DFT results

* monoclinic BaSrSi₄ (P2/m, no. 10): PET-MAD-S 1.6 (machine-learned potential) volume per atom 24.5 A^3/atom
* Ga4PAs3 (Pc): GFN1-xTB (tight binding) volume per atom 23.6 A^3/atom
* Rh (Fm-3m), at 5 GPa: PBE+SOC volume per atom 13.9 A^3/atom [observed: Rh (Fm-3m) at ambient pressure: volume 13.75 Å³/atom (diffraction)]
* Ba2TiO4 (I4/mmm): PET-OMat-S (machine-learned potential) volume per atom 15.8 A^3/atom [observed: Ba2TiO4 (P21/c): volume 17.61 Å³/atom (diffraction)]
* monoclinic TaVSe₅ (Pm, no. 6): MACE-MPA-0 (machine-learned potential) volume per atom 31.3 A^3/atom
* HfZrO4 (I41/a): DFT (r2SCAN) volume per atom 11.1 A^3/atom
* B2 ScAl (Pm3̄m, no. 221): DFT (PBE) volume per atom 19.3 A^3/atom
* tetragonal Pb₂TiCrO₆ (P4/mmm, no. 123): SevenNet-0 (machine-learned potential) volume per atom 12.3 A^3/atom
* orthorhombic CdMgSSe (Pmm2, no. 25): DFT (r2SCAN) volume per atom 25.7 A^3/atom
* BaCaC2O6 (R-3m): PBEsol+D3(BJ) volume per atom 13.6 A^3/atom [observed: BaCaC2O6 (P21): volume 13.45 Å³/atom (diffraction)]
* spinel cadmium thiochromite (Fd3̄m, no. 227), magnetic moments reversed on every other (001) plane: DFT (PBEsol) volume per atom 18.6 A^3/atom [observed: CdCr2S4 (Fd-3m): volume 19.05 Å³/atom (diffraction)]
* Ti8C5 (R-3m), +0.5% biaxial strain in the (0001) plane: GFN1-xTB (tight binding) volume per atom 11.9 A^3/atom
* PbSc2TiO6 (R32), at 9 GPa: DFT-LDA volume per atom 11.4 A^3/atom
* trigonal SnPtSe₄ (P3̄m1, no. 164), (0001) in-plane biaxial strain of -0.5%: rVV10 volume per atom 24.2 A^3/atom
* hexagonal Sc₂GaAlO₆ (P6̄m2, no. 187), (0001) in-plane biaxial strain of -1.2%: DFT (r2SCAN) volume per atom 10.6 A^3/atom
* rhombohedral Hg₂AsI (R3m, no. 160): DFT (PBEsol) volume per atom 33.4 A^3/atom